Within DFT (r2SCAN), Sr₃Ag₂Mg₂P₄ (P3̄m1) ((101̄0) in-plane biaxial strain of +1%) is found to have a calculated smallest direct gap of 0.887 eV.
NaSr₂O₆I (R3̄) was studied in DFT (PBEsol), where its lowest optical phonon at the zone centre (negative if imaginary) equals 39.83 cm⁻¹, its mean electronic relative permittivity equals 3.446, its long-wavelength refractive index (mean over directions) equals 1.856 and its birefringence (extraordinary less ordinary index) equals 0.002.
Ga₃P₂As (Imm2) was studied in hybrid DFT (HSE06) (remark: doubtful: the k-points may have missed a band edge, or a crossing of bands), where its calculated band gap equals 2.19 eV.
Within DFT (r2SCAN), ordered In₂Si₁.₅Ge₀.₅O₇ (Pm) (remark: doubtful) is found to have a hole mass (harmonic mean over directions) of 4.007 m_e.
Within DFT (PBEsol), ordered Cd₀.₅Zn₀.₅Se₀.₂₅S₀.₇₅ (C2) (remark: doubtful) is found to have a mean electronic relative permittivity of 6.624 and a long-wavelength refractive index (mean over directions) of 2.574.
Within PET-OMat-S (machine-learned potential), ScRuNiIn (F4̄3m) is found to have a bulk modulus of 138 GPa.
ZrReS4 (Cm) was studied in HSE06+D3(BJ), where its bulk modulus equals 62 GPa.
Within evGW0@r2SCAN, ordered Mg₀.₂₅Cd₀.₂₅Hg₀.₂₅Zn₀.₂₅Se (Pm) is found to have a calculated smallest direct gap of 1.750 eV.
Within optB88-vdW, RuCoAl (Cmcm) (-0.8% biaxial strain in the (001) plane) is found to have a density of states within about 0.2 eV of the Fermi level of 1.044 states/eV per atom, a spin polarisation near the Fermi level of -28.05 % and a largest spin moment on one atom of 1.492 μB.
Within hybrid DFT (HSE06), NaNiO₂ (P2₁/c) ([100], [010] shear strain component = +1.5%) is found to have a calculated band gap of 2.05 eV.
Within DFT (PBEsol), ordered Hf₀.₅Ti₀.₅Al₃ (P4/mmm) is found to have a density of states within about 0.2 eV of the Fermi level of 0.549 states/eV per atom, a shear modulus (Hill average) of 70.37 GPa, a Young's modulus (Hill average) of 174.3 GPa, an elastic constant C11 of 187.3 GPa, an elastic constant C12 of 74.98 GPa and an elastic constant C13 of 71.48 GPa.
Within DFT (r2SCAN), ordered Cs₀.₂₅Rb₀.₇₅CaAs₀.₅Sb₀.₅ (I4mm) is found to have an energy of formation of -1.02 eV/atom.
Rh₅Ru (P4/mmm) was studied in DFT (PBEsol), where its elastic constant C33 equals 489.9 GPa, its elastic constant C44 equals 218.2 GPa, its Drude plasma energy (mean over directions) equals 8.372 eV, its Drude plasma energy (in the basal plane) equals 8.812 eV, its Drude plasma energy (along c) equals 7.415 eV and its resistivity times mean free path, ρλ (mean over directions) equals 4.110 10⁻¹⁶ Ω m².
Co2FeAl (Fm-3m) (-3% biaxial strain in the (001) plane, other dimensions held) was studied in LDA (VWN), where its net moment equals 1.18 μB/atom. Experimentally, unstrained Co2FeAl (Heusler, Fm-3m) has a saturation moment per atom of 1.3 μB.
Within TM, Sc2MoB6 (P6/mmm) is found to have a volume of 9.2 Å³/atom.
CaSnN₂ (I4̄2d) was studied in hybrid DFT (HSE06), where its calculated band gap equals 2.40 eV. In the lab, CaSnN2 (R-3m) shows a band gap of 2.3 eV (UV-vis diffuse reflectance).